DFT results

With r²SCAN, we obtain for Ba2YZrO6 (C2/m, no. 12) (+2.25% biaxial strain in the (010) plane) a distance from Zr to its farthest first-shell neighbor of 2.136 Å and a perpendicular strain ε⊥ along the (010) normal of -1.740 %.

With r2SCAN+SOC, we obtain for Ag3Pd2Sn (C2, no. 5) (at 5 GPa) a density of states within about 0.2 eV of the Fermi energy of 0.315 states/eV per atom.

Calculations on Fe4PtCo3 (C2/m, no. 12) with PBEsol yield a density of states within about 0.2 eV of the Fermi energy of 1.135 states/eV per atom, a spin polarization near the Fermi level of -35.95 % and a maximum local spin moment of 2.589 μB.

With r²SCAN, we obtain for In2B3N5 (I-4m2, no. 119) an atomic volume of 9.1 Å³/atom.

Calculations on Au2TiF6 (P-31m, no. 162) with PBEsol yield a lowest zone-center optical phonon frequency (negative if imaginary) of -31.32 cm⁻¹.

Calculations on Ir2Pd2CoNi3Si4 (Amm2, no. 38) with BEEF-vdW (remark: doubtful: it includes the strain energy of another functional's geometry) yield a heat of formation of -0.53 eV atom⁻¹.

With PBEsol, we obtain for MoWSb3 (Cm, no. 8) (at 2 GPa) a density of states within about 0.2 eV of the Fermi energy of 0.457 states/eV per atom.

With MS0, we obtain for CaPS3 (R-3) a reciprocal of the direction-averaged inverse hole effective mass of 1.636 m_e.

Calculations on Cs2RhF5 (P4/mmm) with SCAN+rVV10 yield a magnetic moment per atom of 0.00 Bohr magnetons per atom.

Calculations on Mg2AuAlTe4 (I-42m, no. 121) with r²SCAN (remark: without LO-TO splitting) yield a highest Γ-point phonon frequency of 307 cm⁻¹.

Calculations on Pb3CdTe4 (Amm2, no. 38) with r2SCAN+rVV10 yield a heat of formation of -0.40 eV atom⁻¹.

Calculations on ordered CdSe0.75Te0.25 (Cm, no. 8) (+1.2% biaxial strain in the (100) plane) with Stillinger-Weber (force field) yield a strain energy per atom of 2.666 meV atom⁻¹ and an average in-plane stress (tensile positive) of 1.206 GPa.

With GAM, we obtain for CrMnCu6 (P4/mmm, no. 123) (remark: not the ground state; doubtful: it includes the strain energy of another functional's geometry) a heat of formation of 0.12 eV atom⁻¹.

Calculations on Pt2Pd5 (C2/m, no. 12) with SevenNet-l3i5 (machine-learned potential) yield an atomic volume of 15.5 Å³/atom.

With HSE06+D3(BJ), we obtain for C12H24N2S2 (P-1, no. 2) an electron effective mass of 3.15 m_e.

With PBEsol+DMFT, we obtain for FeNiS (P-3m1, no. 164) a maximum long-time d-shell magnetic moment in the paramagnetic phase of 0.565 μB, a largest instantaneous d-electron local moment of 1.856 μB and a quasiparticle mass enhancement 1/Z of 1.673.

Calculations on TiAu3 (Pm-3m, no. 221) with MACE-MPA-0 (machine-learned potential) yield a bulk elastic modulus of 133 GPa.

Calculations on Ti4Mn2Ir4NiPtAl4 (I-42m, no. 121) (on the lattice of Hf4Mn2Ir4NiPtAl4) with HSE03 yield a computed energy gap of 0.00 eV.

With LC-ωPBE, we obtain for LaF3 (P6_3/mmc, no. 194) a computed energy gap of 15.33 eV. As measured, LaF3 (P-3c1) has a band gap of 11.2 eV (at an unstated temperature).

With optB88-vdW, we obtain for Ge2Ga2Te5 (P-3m1, no. 164) a density of states within about 0.2 eV of the Fermi energy of 0.346 states/eV per atom.

Calculations on InS2 (P-3m1, no. 164) with HSE06 yield an atomic volume of 20.8 Å³/atom.

Calculations on RbKZnTe (F-43m, no. 216) with optB88-vdW yield an electron effective mass of 0.38 m_e.

With SCAN, we obtain for VHfCN (R3m, no. 160) (+1.5% uniaxial strain along [1-100]) a computed energy gap of 0.00 eV.

With r²SCAN, we obtain for Sr2ZrBiO6 (P2_1/c, no. 14) (+0.75% uniaxial strain along [010]) a distance from Sr to its farthest first-shell neighbor of 2.975 Å and an avg. transverse strain εT of -0.225 %.

With PBEsol, we obtain for BaCdAsF (P4/nmm, no. 129) (remark: without LO-TO splitting) a highest Γ-point phonon frequency of 252 cm⁻¹.

Calculations on AmAs (R-3m, no. 166) with PBEsol (remark: not the ground state) yield a shear modulus (VRH average) of 41.52 GPa, a Hill Young's modulus EH of 103.6 GPa, a single-crystal elastic constant C11 of 124.8 GPa, a single-crystal elastic constant C12 of 29.73 GPa, a single-crystal elastic constant C13 of 53.35 GPa and a single-crystal elastic constant C33 of 93.75 GPa.

With MACE-MPA-0 (machine-learned potential), we obtain for thoreaulite (Ta2SnO6) an atomic volume of 13.4 Å³/atom. When Ta2SnO6 (Cc) is measured, the volume is 12.85 Å³/atom (diffraction).

With HSE06, we obtain for ordered PbS0.25Se0.5Te0.25 (R3m, no. 160) (R3m order with 10% unlike pairs) a computed energy gap of 0.75 eV.

With r2SCAN+D3(BJ), we obtain for MnCoO4 (P2_1, no. 4) (remark: doubtful) a heat of formation of -1.48 eV atom⁻¹.

Calculations on RbBrI6 (R-3m, no. 166) with PBEsol yield a bulk elastic modulus of 9 GPa.

Calculations on LiVPO5 (Aem2, no. 39) with PET-OMat-S+D3(BJ) (machine-learned potential) yield a relative energy vs. the Pnma polymorph of 44.98 meV atom⁻¹.

With MS-B86bl, we obtain for Cs2CrBr6 (Fm-3m, no. 225) (+1% uniaxial strain along [110]) a density of states within about 0.2 eV of the Fermi energy of 1.637 states/eV per atom, a spin polarization near the Fermi level of 52.56 % and a maximum local spin moment of 2.812 μB.